Simulation summary

Within PBE, CdBaPF in P4/nmm (+4.5% biaxial (001) strain at constant perpendicular cell length) is found to have a calculated smallest direct gap of 0.878 eV.
PbPSe$_{3}$ in P2$_{1}$/c was studied in LDA, where its hole mass (harmonic mean over directions) equals 0.853 m_e.
Na3AlP2 in C2/c (-4.5% biaxial strain in the (001) plane, other dimensions held) was studied in LDA, where its hole mass (harmonic mean over directions) equals 1.277 m_e.
Experimentally, unstrained CsPbI3 (Pnma) has a volume of 44.39 Å³/atom (293 K, diffraction). caesium lead iodide in I4/mcm (+2.4% axial strain in the [100] direction) was studied in AM05, where its volume equals 49.2 Å³ per atom.
Mg3Zn2O5 in C2/m (+1.5% uniaxial strain along [001]) was studied in PBEsol, where its mean electron effective mass equals 0.28 electron masses.
Within GFN1-xTB (tight binding), InGaN2 in P-4m2 (-1% biaxial strain in the (001) plane) is found to have a volume of 14.7 Å³ per atom.
Cu$_{2}$AgCo in Pmm2 ([001] axis strained by +1.6%, remaining dimensions unchanged) was studied in PBEsol, where its density of states within about 0.2 eV of the Fermi level equals 0.886 states/eV per atom, its mean Fermi velocity equals 2.940 10⁵ m/s, its spin polarisation near the Fermi level equals -62.61 %, its largest spin moment on one atom equals 1.638 μB and its energy relative to the unstrained cell equals 1.033 meV/atom.
Within PBE, Sn$_{4}$GeSi$_{3}$ in Pm ([010] axis strained by -3%, remaining dimensions unchanged) is found to have a density of states within about 0.2 eV of the Fermi level of 0.094 states/eV per atom, an energy relative to the unstrained cell of 7.814 meV/atom and a uniaxial stress, positive in tension of -2.856 GPa.
Within PBE+D4, cuprite (dicopper oxide) is found to have a lowest optical phonon at the zone centre (negative if imaginary) of 65.72 cm⁻¹.
Within LDA, rock-salt CrN in Fm-3m (remark: not the ground state) is found to have a net magnetic moment of 0.65 μB per atom.
Within SevenNet-l3i5 (machine-learned potential), Al$_{8}$C$_{5}$ in R$\bar{3}$m is found to have a bulk modulus of 125 GPa.
Ru2CoNiSi8 in R-3m was studied in LDA, where its density of states within about 0.4 eV of the Fermi level equals 0.391 states/eV per atom.
Within PBE, hexagonal-diamond germanium (-1.2% biaxial strain parallel to (0001)) is found to have an energy relative to the unstrained cell of 3.179 meV/atom and a mean in-plane stress, positive in tension of -1.864 GPa.
BiCuBr$_{2}$I$_{2}$ in P2/m (under 1.5 GPa) was studied in LDA+U, where its hole mass (harmonic mean over directions) equals 0.689 m_e.
W$_{3}$Al in Fm$\bar{3}$m was studied in SevenNet-0 (machine-learned potential), where its formation energy equals -0.09 eV per atom.
Within LDA, Pt$_{3}$S$_{2}$Se$_{4}$ in Cm is found to have a lattice constant a of 11.32 Å, a lattice constant b of 3.679 Å, a lattice constant c of 7.901 Å, a density of 9.745 g/cm³, a mean distance to the nearest neighbour of 2.437 Å and a β of the conventional cell of 92.09 °.
Within PW91, a freestanding sheet of PbMg$_{2}$Br$_{6}$ is found to have a calculated smallest direct gap of 3.699 eV.
Li4NBr in P-43m was studied in HSE06, where its calculated band gap equals 1.44 eV.
Within SevenNet-0 (machine-learned potential), GaRePt$_{2}$ in Fm$\bar{3}$m is found to have a volume of 15.7 Å³ per atom.
MgZnS10 in C2/m (on the lattice of MgCdS10) was studied in LDA, where its calculated smallest direct gap equals 0.800 eV.
Ta2NbN3 in Cm (-1.6% biaxial strain in the (001) plane) was studied in LDA, where its volume equals 10.2 Å³ per atom.
Within PBE+U, Cs3Cu2FeF9 in P4/mmm is found to have a largest spin moment on one atom of 4.350 μB.
When BaTiO3 (P4mm) is measured, the smallest direct gap is 3.13 eV (tetragonal, single crystal, 298 K, from k^2 extrapolation, optical absorption edge). tetragonal BaTiO3 in P4mm was studied in HSE06, where its calculated smallest direct gap equals 3.607 eV.
ZrMnO$_{3}$ in R3c was studied in SevenNet-0 (machine-learned potential) (remark: without LO-TO splitting), where its highest zone-center phonon frequency equals 681 cm⁻¹.
InGe$_{2}$SbTe$_{5}$ in P3m1 was studied in LDA, where its formation energy equals -0.14 eV per atom.
Experiment gives SiC (β, cubic, F-43m) a formation enthalpy of -65.3 kJ/mol (298 K). wurtzite carborundum (initial structure: wurtzite) was studied in r²SCAN+D4 (remark: doubtful: it includes the strain energy of another functional's geometry), where its formation energy equals -0.38 eV per atom.
Within PBE, Mo$_{2}$AlAgO$_{8}$ in P2 is found to have a volume of 11.5 Å³ per atom.
Zr$_{2}$PbBaO$_{6}$ in Pmm2 was studied in MACE-MPA-0 (machine-learned potential), where its shear modulus (Hill average) equals 64.74 GPa, its Young's modulus (Hill average) equals 167.8 GPa, its Poisson's ratio (Hill average) equals 0.296, its longitudinal speed of sound in a polycrystal equals 5.759 km/s, its transverse speed of sound in a polycrystal equals 3.099 km/s and its elastic Debye temperature equals 414.5 K.
In the lab, BPO4 (I-4) shows a volume of 10.38 Å³/atom (diffraction). Within MACE-MPA-0+D3(BJ) (machine-learned potential), cristobalite-type boron orthophosphate in I$\bar{4}$ is found to have a volume of 10.6 Å³ per atom.
Within PBE+D3(BJ), TaHf$_{2}$S$_{3}$Se$_{3}$ in P3m1 (-1.2% biaxial strain parallel to (0001)) is found to have a lattice constant a of 3.527 Å, a lattice constant c of 17.84 Å, a density of 7.526 g/cm³, a mean distance to the nearest neighbour of 2.550 Å, a shortest distance from Se to its first shell of neighbours of 2.620 Å and a longest distance from Se to its first shell of neighbours of 2.647 Å.
VTiO$_{4}$ in I$\bar{4}$m2 (+3.6% axial strain in the [001] direction) was studied in PBE, where its net magnetic moment equals 0.17 μB per atom.
Within r2SCAN, Si3As4 in P31c (-3.6% biaxial strain in the (0001) plane) is found to have a mean in-plane stress, positive in tension of -4.635 GPa.